V<sub>2</sub>Ti<sub>3</sub>C<sub>2</sub>N<sub>3</sub> (R3m, rhombohedral)
functional: PW91
near-Fermi-level density of states (DOS, window half-width ≈ 0.2 eV): 0.439 states/eV per atom

WVS2Se2 (P3m1, No. 156), under biaxial strain of +2% in the (0001) plane
functional: r2SCAN+rVV10
near-Fermi-level density of states (DOS, window half-width ≈ 0.2 eV): 0.156 states/eV per atom
spin polarization near the Fermi level: -38.35 %
largest single-site spin moment (m<sub>max</sub>): 1.043 μ_B

Cu<sub>2</sub>NF (P-4m2, tetragonal), (001) plane strained biaxially by -1.6%
functional: PBEsol
near-Fermi-level density of states (DOS, window half-width ≈ 0.2 eV): 0.322 states/eV per atom
mean Fermi speed: 3.529 10⁵ m/s

TlInCo<sub>4</sub> (P-6m2, hexagonal), external pressure of 4 GPa
functional: AM05
near-Fermi-level density of states (DOS, window half-width ≈ 0.2 eV): 1.774 states/eV per atom
spin polarization near the Fermi level: -67.30 %
largest single-site spin moment (m<sub>max</sub>): 1.322 μ_B

Ti3IrSi4 (Pm), +0.5% biaxial strain in the (001) plane
functional: PBE
near-Fermi-level density of states (DOS, window half-width ≈ 0.2 eV): 0.550 states/eV per atom
strain energy: 0.510 meV/atom
direction-averaged in-plane stress σ<sub>ip</sub> (positive for tension): 1.135 GPa

Pd<sub>2</sub>GeSi (Pmc2<sub>1</sub>, orthorhombic), strained +1.8% in shear between [001] and [100]
functional: rSCAN
near-Fermi-level density of states (DOS, window half-width ≈ 0.2 eV): 0.269 states/eV per atom

SnSi3 (P-4m2), on the lattice of GeSi3
functional: PW91
remark: doubtful
near-Fermi-level density of states (DOS, window half-width ≈ 0.2 eV): 0.022 states/eV per atom

Cr3MnGaSn (P4mm)
functional: r2SCAN
near-Fermi-level density of states (DOS, window half-width ≈ 0.2 eV): 0.794 states/eV per atom

Ni (Fm-3m), -2.25% uniaxial strain along [110], other dimensions held
functional: PBE
near-Fermi-level density of states (DOS, window half-width ≈ 0.2 eV): 1.637 states/eV per atom
mean Fermi speed: 2.911 10⁵ m/s
spin polarization near the Fermi level: -79.35 %
largest single-site spin moment (m<sub>max</sub>): 0.669 μ_B
strain energy: 7.290 meV/atom
axial stress under uniaxial loading (tensile positive): -9.174 GPa
experiment: unstrained Ni (Fm-3m): ordered moment 0.6 μB (for Ni, reduced to saturation at 0 K)

PbSn<sub>6</sub>Si<sub>3</sub> (Cm, monoclinic), at the lattice parameters of Sn<sub>6</sub>GeSi<sub>3</sub>
functional: revPBE
near-Fermi-level density of states (DOS, window half-width ≈ 0.2 eV): 0.020 states/eV per atom

InCuOTe (Pmm2), at 0.5 GPa
functional: PBEsol
near-Fermi-level density of states (DOS, window half-width ≈ 0.2 eV): 0.307 states/eV per atom
mean Fermi speed: 4.166 10⁵ m/s

MoCrN<sub>2</sub> (P-3m1, trigonal)
functional: PBEsol
near-Fermi-level density of states (DOS, window half-width ≈ 0.2 eV): 0.646 states/eV per atom
mean Fermi speed: 4.538 10⁵ m/s

Mo<sub>2</sub>CrVN<sub>4</sub> (P-3m1, trigonal), (0001) plane strained biaxially by -2.4%
functional: PBE
remark: doubtful
near-Fermi-level density of states (DOS, window half-width ≈ 0.2 eV): 0.575 states/eV per atom
strain energy: 23.81 meV/atom
direction-averaged in-plane stress σ<sub>ip</sub> (positive for tension): -17.71 GPa

B1 CdTe
functional: PBE
near-Fermi-level density of states (DOS, window half-width ≈ 0.2 eV): 0.440 states/eV per atom
mean Fermi speed: 5.396 10⁵ m/s
Voigt–Reuss–Hill shear modulus: 18.91 GPa
E<sub>VRH</sub>: 50.12 GPa
elastic stiffness c11: 83.28 GPa
elastic stiffness c12: 29.97 GPa
experiment: CdTe (F-43m): shear modulus 14.2 GPa; CdTe (zincblende, F-43m): Young's modulus 37 GPa

ZrTe2, sheet
functional: PBE
near-Fermi-level density of states (DOS, window half-width ≈ 0.2 eV): 0.299 states/eV per atom
mean in-plane stiffness (2D Young's modulus): 40.07 N/m

Ni<sub>3</sub>Pt<sub>3</sub>Fe<sub>2</sub> (P-4m2, tetragonal)
functional: PBE
near-Fermi-level density of states (DOS, window half-width ≈ 0.2 eV): 0.816 states/eV per atom
spin polarization near the Fermi level: -55.76 %
largest single-site spin moment (m<sub>max</sub>): 3.168 μ_B

WC-type MoN
functional: LDA+SOC
near-Fermi-level density of states (DOS, window half-width ≈ 0.2 eV): 0.567 states/eV per atom
mean Fermi speed: 5.987 10⁵ m/s

B2 RuAl (Pm-3m), -0.8% uniaxial strain along [001]
functional: PBE
near-Fermi-level density of states (DOS, window half-width ≈ 0.2 eV): 0.803 states/eV per atom
mean Fermi speed: 5.513 10⁵ m/s
strain energy: 0.617 meV/atom
axial stress under uniaxial loading (tensile positive): -1.857 GPa

SnIn<sub>3</sub> (Cmmm, orthorhombic), (010) plane strained biaxially by -0.75%
functional: LDA
near-Fermi-level density of states (DOS, window half-width ≈ 0.2 eV): 0.420 states/eV per atom
mean Fermi speed: 10.43 10⁵ m/s
direction-averaged in-plane stress σ<sub>ip</sub> (positive for tension): -0.699 GPa

PbNi<sub>2</sub>Ru (Fm-3m, cubic)
functional: PBE
near-Fermi-level density of states (DOS, window half-width ≈ 0.2 eV): 1.470 states/eV per atom
mean Fermi speed: 1.550 10⁵ m/s

Re2S3Se (P3m1)
functional: SCAN
near-Fermi-level density of states (DOS, window half-width ≈ 0.2 eV): 0.703 states/eV per atom

VOBr, sheet, uniaxial strain of +2% parallel to the shortest primitive vector
functional: PBE
near-Fermi-level density of states (DOS, window half-width ≈ 0.2 eV): 0.766 states/eV per atom
spin polarization near the Fermi level: 100 %
largest single-site spin moment (m<sub>max</sub>): 1.895 μ_B
strain energy: 2.213 meV/atom
uniaxial membrane stress (negative in compression): 1.835 N/m

zinc-blende FeN (F-43m), -0.8% uniaxial strain along [110]
functional: r2SCAN
near-Fermi-level density of states (DOS, window half-width ≈ 0.2 eV): 0.538 states/eV per atom
mean Fermi speed: 4.143 10⁵ m/s

Nb<sub>2</sub>LaKO<sub>6</sub> (P4/mmm, tetragonal)
functional: PBEsol
near-Fermi-level density of states (DOS, window half-width ≈ 0.2 eV): 0.278 states/eV per atom